Calculated properties

Formula	Symmetry	Case	lab value	Theory	Remark	Result
TiSSe	R3m	-	-	DFT (LDA)	doubtful	mean density of states in a window of roughly ±0.2 eV centred on EF 0.387 states/eV per atom
Li3MoBr6	Fm-3m, no. 225	at 15 GPa	-	DFT-PBEsol	-	mean density of states in a window of roughly ±0.2 eV centred on EF 0.577 states/eV per atom
ordered Al0.5In1.5O3	Cm, no. 8	-	-	r2SCAN+D3(BJ)	-	harmonic mean of the directional hole effective masses 1.452 m_e
Mo2Co	I4/mcm, no. 140	-	-	SevenNet-0 (machine-learned potential)	-	cell volume per atom 14 Å³/atom
W3TaSe3Te5	Pm, no. 6	-	-	PBE+D3(BJ)	-	calculated bandgap energy 0.0 eV
LiBS2	I-42d	-	-	HSE06@PBE	-	calculated bandgap energy 3.4 eV
MgCuO2	Pm, no. 6	-	-	DFT-PBE	-	magnetic moment per atom 0.2 Bohr magnetons per atom
PbMg3Se2Te2	Cm, no. 8	-	-	PW91	-	harmonic mean of the directional hole effective masses 0.686 m_e
V3Mn3B4	Amm2	-	-	DFT-PBE	-	lattice parameter a 3.009 Å; b-axis length 7.909 Å; c 7.762 Å
TiSi3C4	P3m1	-	-	PET-OMAD-S (machine-learned potential)	-	wavenumber of the lowest-lying optical phonon at the Brillouin zone centre (negative if imaginary) 123.8 cm⁻¹
PtNi3Al4	R3, no. 146	+1% uniaxial strain along [0001]	-	DFT-PBEsol	-	mean density of states in a window of roughly ±0.2 eV centred on EF 0.260 states/eV per atom; energy relative to the unstrained structure 0.757 meV per atom; σ (uniaxial, tension positive) 1.936 GPa
ordered PbS0.5Se0.5	Fd-3m, no. 227	-	-	DFT-PBEsol	-	harmonic mean of the directional hole effective masses 0.130 m_e
SbBN2	P3m1, no. 156	-	-	LAK	-	mean density of states in a window of roughly ±0.2 eV centred on EF 0.215 states/eV per atom; mean Fermi velocity ⟨vF⟩ 4.655 10⁵ m/s
ordered Se1.5S5.5As	P-1, no. 2	-	-	PET-OMat-S+D3(BJ) (machine-learned potential)	-	wavenumber of the lowest-lying optical phonon at the Brillouin zone centre (negative if imaginary) 29.43 cm⁻¹
RuGe	Pm-3m, no. 221	-2.4% uniaxial strain along [001]	-	DFT-PBE	-	energy relative to the unstrained structure 8.621 meV per atom; σ (uniaxial, tension positive) -8.270 GPa
AgCu5Sn2	Pm, no. 6	-	-	DFT (LDA)	-	mean density of states in a window of roughly ±0.4 eV centred on EF 0.255 states/eV per atom
TlInSeTe	Ima2	-2% biaxial strain in the (010) plane	-	DFT-PBEsol	doubtful: the gap is so narrow that the bands may be inverted	harmonic mean of the directional hole effective masses 0.320 m_e
vanadium diselenide	-	atomically thin sheet, -1% uniaxial strain along a shortest lattice vector	-	DFT-PBE	not the ground state	workfunction 5.0 eV
CuAu-ordered copper indium sulfide	-	at 2 GPa	CuInS2 (I-42d) at ambient pressure: volume = 21.22 Å³/atom (diffraction)	r2SCAN+D4	-	cell volume per atom 20 Å³/atom
barium indium niobate	P4/mmm, no. 123	-	-	DFT (r2SCAN)	doubtful	harmonic mean of the directional hole effective masses 0.627 m_e
ordered Si0.5Ge0.125Sn0.375	Cm, no. 8	-3% biaxial strain in the (001) plane	-	DFT (LDA)	-	mean density of states in a window of roughly ±0.2 eV centred on EF 0.146 states/eV per atom; energy relative to the unstrained structure 17.40 meV per atom; mean in-plane normal stress in the tension-positive convention -3.807 GPa
Pb4SSe2Te	Pmmm	-	-	DFT (r2SCAN)	-	GH 28.75 GPa; Young's modulus E in the Hill approximation 72.85 GPa; ν_VRH 0.267; polycrystalline longitudinal elastic wave velocity vl 3.371 km s⁻¹; shear sound speed (polycrystalline) 1.901 km s⁻¹
tungsten diselenide	-	atomically thin sheet	-	DFT (LDA)	-	ionisation energy 5.4 eV
Fe2CoPdNi4	C2/m, no. 12	-	-	DFT-PBE	-	shortest Pd–neighbor distance in the first coordination shell 2.534 Å; longest Pd bond length in the first coordination shell 2.566 Å